Calculated properties

CsRbH4P2 [Pm, #6] by hybrid DFT (HSE06) (remark: doubtful: it includes the strain energy of another functional's geometry) => heat of formation -0.32 eV per atom
PbSnSSe [R3m, #160] by DFT (PBEsol) => elastic constant C44 50.74 GPa, polycrystalline Poisson's ratio ν (Hill average) 0.263, longitudinal sound speed in the polycrystalline material 3.786 km/s, transverse wave speed cT in a polycrystalline solid 2.146 km/s, θD from elastic constants 239.8 K
Zr3Ir2RhAl3 [P-62m, #189] by PET-MAD-S 1.6 (machine-learned potential) => incompressibility 149 GPa
InGa2P2Sb [Imm2, #44], [010] axis strained uniaxially by -0.75% by DFT (r2SCAN) (remark: without LO-TO splitting) => highest Γ-point phonon frequency 338 1/cm
dehydroxylated pyrophyllite (Al2Si4O11) [P-1], +1.5% uniaxial strain along [010] by SevenNet-l3i5+D3(BJ) (machine-learned potential) => strain energy per atom 1.425 meV/atom, applied uniaxial stress (σ > 0 for tension) 2.351 GPa
ZrIr2SSe5 [Cm, #8] by HISS => computed VBM–CBM gap 0.00 eV
Ti2SiO [R3m, #160] by DFT (r2SCAN) (remark: without LO-TO splitting) => highest Γ-point phonon frequency 504 1/cm
Sr4BaO5 [I4/mmm, #139] by DFT (r2SCAN) => computed VBM–CBM gap 2.68 eV
CePdSb [P6_3/mmc, #194] by DFT (PBEsol) => magnetization M 0.33 Bohr magnetons per atom; vs measured: CePdSb (hexagonal): saturation moment per atom 0.4 μB (4.2 K, magnetization isotherm)
Y3Ru2Au [P4/mmm, #123] by r2SCAN+rVV10 => cell volume per atom 20.4 Å^3/atom
ZnTiGa2 [P4/mmm, #123] by DFT (LDA) => cell volume per atom 14.1 Å^3/atom
ScZrP [P4/nmm, #129] by DFT (PBEsol) => incompressibility 113 GPa
Al3N2P [P31m, #157] by PET-OMat-S (machine-learned potential) (remark: without LO-TO splitting) => highest Γ-point phonon frequency 706 1/cm
RbLiCdO2 [C2/m, #12] by DFT (r2SCAN) => average electron effective mass 0.37 mₑ
FeCdSn2SbAs3 [Cm] by PET-OMat-S (machine-learned potential) (remark: not the ground state) => lowest zone-center optical phonon frequency (negative if imaginary) 44.91 1/cm
Nb3W5 [Pmm2, #25] by DFT (PBEsol) => room-temperature resistivity 47.3 μΩ·cm
magnesium molybdate [P2_1/c, #14] by DFT (PBEsol) => computed minimum direct band gap 4.452 eV; vs measured: MgMoO4 (C2/m): band gap 4.97 eV (single crystal, optical absorption edge)
LiCa2AsO [P4/mmm, #123] by MACE-MPA-0 (machine-learned potential) => heat of formation -1.83 eV per atom
ZnCd5S4Se2 [Cm] by AM05 => average electron effective mass 0.11 mₑ
Sr9Te2Se [C2/m, #12] by BEEF-vdW => cell volume per atom 48.8 Å^3/atom
NaRhCl6 [R-3, #148] by hybrid DFT (HSE06) (remark: without LO-TO splitting) => highest Γ-point phonon frequency 335 1/cm
LiNiP [P4/nmm, #129] by DFT (PBEsol) => room-temperature resistivity 27.2 μΩ·cm
MnBiSbO6 [P312, #149] by DFT (LDA) => magnetization M 0.34 Bohr magnetons per atom
MoW3S12 [P4, #75] by TM (remark: doubtful: it includes the strain energy of another functional's geometry) => ΔH_mix relative to WS3 (P4/ncc) and MoS3 (P4/ncc) -0.148 meV/atom